First-principles data

DFT (r2SCAN) run on Sc3VH11 [#123] finished: calculated density = 3.22 g/cm^3, energy above the convex hull of competing phases = 127 meV per atom, E_coh = 3.24 eV/atom, density of states at the Fermi energy = 0.17 per eV per atom
DFT (r2SCAN) run on Co3Pd [#194] finished: volume per atom = 11.9 A^3/atom
DD-r2SCANH run on Na2MgC4 [P42/nmc] finished: calculated VBM–CBM gap = 7.18 eV
DFT (r2SCAN) run on HSiBO3 [#146] finished: volume per atom = 28.0 A^3/atom
r2SCAN+U run on Cd3Co3Fe2O12 [#230] finished: bulk modulus B0 = 137 GPa
DD-r2SCANH run on sodium acid sulfate [#1] finished: DD-r2SCANH minimum direct gap minus fundamental gap = 0.42 eV
DFT (r2SCAN) run on La2HgCd2As4 [#156] finished: volume per atom = 27.3 A^3/atom
DFT (r2SCAN) run on CrFeBe4 [#216] finished: bulk modulus B0 = 116 GPa
DFT (r2SCAN) run on beryllium silicon nitride [#8] finished: heat of formation = -1.36 eV/atom
DFT (r2SCAN) run on VMn [#221], spin-paired calculation finished: heat of formation = -0.14 eV/atom
DFT-PBE run on LaCdSn [#194] finished: calculated density = 7.27 g/cm^3, energy above the convex hull of competing phases = 49 meV per atom, E_coh = 3.29 eV/atom, density of states at the Fermi energy = 0.74 per eV per atom
DFT-PBE run on ScMg5Pt6Sn3 [#156] finished: heat of formation = -0.79 eV/atom
DFT (r2SCAN) run on Pd2ZrF8 [#97], spin-paired calculation finished: bulk modulus B0 = 64 GPa
DFT (r2SCAN) run on AgTiF6 [#139] finished: heat of formation = -2.75 eV/atom
r2SCAN+rVV10 run on Ba2CaI6 [#225] finished: calculated VBM–CBM gap = 2.97 eV
DFT (r2SCAN) run on Gd3PbN [#221] finished: calculated density = 9.94 g/cm^3, energy above the convex hull of competing phases = 22 meV per atom, E_coh = 5.00 eV/atom, density of states at the Fermi energy = 0.47 per eV per atom
PBE force theorem, mean field run on KCr5Se8 [#10], transition: Curie finished: MFA Curie temperature from force-theorem Jij = 205 K
r2SCAN+rVV10 run on Cs2KScBr6 [#225] finished: volume per atom = 36.8 A^3/atom
r2SCAN+rVV10 run on CsSnS2 [C2] finished: magnetic moment = 0.00 μB/atom
r2SCAN+U run on Li2AlVO4 [#74] finished: calculated density = 3.79 g/cm^3, energy above the convex hull of competing phases = 28 meV per atom
PBEsol+DMFT at 600 K, paramagnetic run on BeMnCl4 [#63], double counting: following, kelvin: 600 finished: paramagnetic bandgap Eg calculated with DMFT = 5.2 eV, max. long-lived local moment mz (DMFT, PM phase) = 4.9 Bohr magnetons, largest DMFT instantaneous local moment m_inst along the spin quantisation axis = 4.89 Bohr magnetons
HSEsol run on Cs2CuAuCl6 [#139] finished: heat of formation = -1.23 eV/atom
DFT (r2SCAN) run on ScCuAl [#38] finished: calculated VBM–CBM gap = 0.00 eV
DFT (r2SCAN) run on barium manganese tetrafluoride [#36] finished: maximum local magnetic moment = 4.17 Bohr magnetons, magnetisation μ0M = 0.00 T, ferromagnetic stabilization energy relative to the lowest competing magnetic order = -25 meV per magnetic atom [experiment: ordered moment 4.8 μB (for Mn, neutron diffraction)]
hybrid DFT (HSE06) run on cubic perovskite rubidium germanium tribromide finished: calculated VBM–CBM gap = 0.74 eV [experiment: RbGeBr3 (perovskite): band gap 2.74 eV]
hybrid DFT (HSE06) run on LuAsO3 [R3c] finished: calculated minimum direct band gap = 3.64 eV, calculated density = 7.37 g/cm^3
hybrid DFT (HSE06) run on SrIn2P2 [P63/mmc] finished: volume per atom = 26.3 A^3/atom [experiment: volume 25.86 Å³/atom (90 K, diffraction)]
DFT (r2SCAN) run on LiTiVO4 [P4122] finished: magnetic moment = 0.00 μB/atom
DFT (r2SCAN) run on LiCrH2 [#129] finished: maximum local magnetic moment = 2.66 Bohr magnetons, magnetisation μ0M = 0.00 T, Fermi-level spin polarization magnitude = 0.0 %, ferromagnetic stabilization energy relative to the lowest competing magnetic order = -336.5 meV per magnetic atom
r2SCAN+U+rVV10 run on Mn4Ti7O16 [#2] finished: magnetic moment = 0.00 μB/atom
DD-r2SCANH with spin-orbit coupling run on CdSnSeBr2 [#63] finished: calculated VBM–CBM gap = 3.26 eV
HSEsol run on Ag7Br9 [#44] finished: heat of formation = -0.35 eV/atom